AlZnMgSr (F4̄3m, no. 216) (under an applied pressure of 1.5 GPa) was studied in hybrid DFT (HSE06), where its minimum optical phonon frequency ω_min at the Γ point (imaginary modes negative) equals 109.1 cm⁻¹.
ordered Ba₀.₅Ca₀.₅AgTeF (P4mm, no. 99) was studied in PET-MAD-S 1.6 (machine-learned potential), where its minimum optical phonon frequency ω_min at the Γ point (imaginary modes negative) equals 52.71 cm⁻¹.
Within MACE-MPA-0 (machine-learned potential), CrSi2-type tantalum digermanide (applied [0001]–[11̄00] shear of +1.5%) is found to have a minimum optical phonon frequency ω_min at the Γ point (imaginary modes negative) of 103.8 cm⁻¹.
L1₂-ordered AgPt₃ (+2.4% (001) biaxial strain) was studied in DFT (r2SCAN), where its minimum optical phonon frequency ω_min at the Γ point (imaginary modes negative) equals 100.1 cm⁻¹.
Within HISS, Co₂LuGe₂ (I4/mmm, no. 139) ([001] axis strained uniaxially by +1.5%) is found to have a minimum optical phonon frequency ω_min at the Γ point (imaginary modes negative) of 108.1 cm⁻¹.
Within rigid-ion Morse (force field), α-strontium metasilicate (C2/c, no. 15) (+1.6% biaxial strain parallel to (100), zero out-of-plane strain) is found to have a minimum optical phonon frequency ω_min at the Γ point (imaginary modes negative) of 61.28 cm⁻¹.
Within DFT (r2SCAN), In₇N₃Sb₄ (R3, no. 146) (under an applied pressure of 6 GPa) is found to have a minimum optical phonon frequency ω_min at the Γ point (imaginary modes negative) of 40.94 cm⁻¹.
InAgSSe (R-3m) was studied in MACE-MPA-0 (machine-learned potential), where its minimum optical phonon frequency ω_min at the Γ point (imaginary modes negative) equals 19.79 cm⁻¹.
Within DFT (PBEsol), ordered In₀.₂₅Ga₀.₅Al₀.₂₅As (Amm2, no. 38) ([100] axis strained uniaxially by -2%) is found to have a minimum optical phonon frequency ω_min at the Γ point (imaginary modes negative) of 41.44 cm⁻¹.
Within DFT (r2SCAN), Ga₂Ir₂YMg (P3̄m1, no. 164) (+2% (0001) biaxial strain) is found to have a minimum optical phonon frequency ω_min at the Γ point (imaginary modes negative) of 61.97 cm⁻¹.
Within DFT (PBEsol), ordered TiW₀.₂₅Mo₀.₇₅C (R3m, no. 160) is found to have a minimum optical phonon frequency ω_min at the Γ point (imaginary modes negative) of 136.2 cm⁻¹.
Within r²SCAN+D3(BJ), NaHTe (P2₁/m, no. 11) is found to have a minimum optical phonon frequency ω_min at the Γ point (imaginary modes negative) of 36.64 cm⁻¹, a mean high-frequency relative permittivity of 4.250 and a zero-frequency electronic refractive index (directional average) of 2.061.
NiIrMnV (Pmmm, no. 47) ([100] axis strained uniaxially by -2%) was studied in DFT (PBEsol) (remark: doubtful), where its minimum optical phonon frequency ω_min at the Γ point (imaginary modes negative) equals 150.6 cm⁻¹.
Within PET-OMat-S (machine-learned potential), Al₅IrTi (P4/mmm, no. 123) is found to have a minimum optical phonon frequency ω_min at the Γ point (imaginary modes negative) of 139.6 cm⁻¹.
Within hybrid DFT (HSE06), Hg₂Cd₂Mg₂TeS₅ (C2, no. 5) ([010] axis strained uniaxially by +3%) is found to have a minimum optical phonon frequency ω_min at the Γ point (imaginary modes negative) of 23.73 cm⁻¹.
boron nitride (P6̄m2, no. 187) was studied in rVV10, where its minimum optical phonon frequency ω_min at the Γ point (imaginary modes negative) equals 47.26 cm⁻¹, its direction-averaged lattice contribution to the thermal conductivity at 300 K equals 226.9 W m⁻¹ K⁻¹, its κph(300 K) perpendicular to the c axis equals 337.6 W m⁻¹ K⁻¹, its c-axis phonon thermal conductivity κph at T = 300 K equals 5.580 W m⁻¹ K⁻¹ and its Tr(κL)/3 at 300 K with zero isotopic mass variance equals 278.1 W m⁻¹ K⁻¹. Experimentally, BN (P63/mmc) has a thermal conductivity of 420 W/(m K) (in the basal plane, 295 K, time-domain thermoreflectance). Experimentally, BN (hexagonal, P63/mmc) has a thermal conductivity of 3 W/(m K) (along c, approximate value). Experimentally, BN (phase not stated) has a thermal conductivity of 60 W/(m K) (ceramic, 298 to 373 K).